Calculated properties

Formula & Symmetry & Case & observed & Theory & Calculated band gap [eV] \\
\hline
GaAlB₂Sb₄ & Pmm2, No. 25 & +1% isotropic strain within the (001) plane & - & PBE0+SOC & 1.0 \\
CdIr2Sn2 & P-3m1 & +1% biaxial strain in the (0001) plane & - & SCAN & 0.0 \\
InGa₃N₄ & Pmm2, No. 25 & - & In0.25Ga0.75N (alloy, wurtzite, P63mc): band gap = 2.71 eV (film, spectroscopic ellipsometry) & r2SCANh & 1.9 \\
TiSSe & P6₃mc, No. 186 & with the lattice vectors of SnSSe & - & r2SCAN+rVV10 & 0.5 \\
NbRh₂Hg & I4/mmm, No. 139 & -1% isotropic strain within the (001) plane & - & HSE06 & 0.0 \\
MgLuCu3Ag & R3m & on the lattice of MgScCu3Ag & - & HSE06 & 0.0 \\
GaInS₃ & Cmc2₁, No. 36 & - & GaInS3 (P61): band gap = 2.73 eV (imaging spectroscopic ellipsometry) & HSE06+D3(BJ) & 2.9 \\
RbK3N4F2 & Cm & at 15 GPa & - & rMS-RPBEl & 0.0 \\
Ni3Ga & Pm-3m & - & band gap = 0 eV (Cu3Au type, a metal, no gap) & HISS & 0.0 \\
LaFeGe₃ & I4mm, No. 107 & - & - & HSE06 & 0.0 \\
Al₂Te₃Se₂ & Cm, No. 8 & - & - & r2SCANh & 1.8 \\
SiP & P-3m1 & -0.5% biaxial strain in the (0001) plane & unstrained SiP (Cmc21): band gap = 1.71 eV & r2SCAN50 & 3.1 \\
Bi₂Se₃ & C2/m, No. 12 & - & Bi2Se3 (rhombohedral alpha, R-3m): band gap = 0.35 eV & M06-SX & 1.0 \\
Pd & Fm3̄m, No. 225 & under uniaxial strain of -0.8% in the [111] direction & unstrained Pd (Fm-3m): band gap = 0 eV (a metal, no gap) & HSE06 & 0.0 \\
ZrTi₂Ru & P4/mmm, No. 123 & - & - & WC+SOC & 0.0 \\
M'-YTaO₄ & P2/c, No. 13 & +1% isotropic strain within the (100) plane & unstrained YTaO4 (P2/c): band gap = 5.1 eV (powder, absorption edge and luminescence excitation) & CAM-B3LYP & 8.9 \\
CdSi & Pnma, No. 62 & with the lattice vectors of MgSi & - & PBEsol & 0.0 \\
Sn3S2Se4 & P-3m1 & +1.5% biaxial strain in the (0001) plane & - & r2SCAN+rVV10 & 1.0 \\
In₅GaSb₅As & P3m1, No. 156 & - & - & HSE06 & 0.0 \\
Nb₂VCN₂ & Cm, No. 8 & - & - & LDA & 0.0 \\
Ca3Y2ScPt6 & C2 & - & - & HSE06 & 0.0 \\
SnSc₄Te₇ & P3̄m1, No. 164 & - & - & LDA & 0.0 \\
CsMgAgS₂ & Cmme, No. 67 & +1.5% isotropic strain within the (010) plane & - & HSE06 & 3.4 \\
In₅Ga₂N₃As₄ & R3m, No. 160 & - & - & HSE06 & 0.0 \\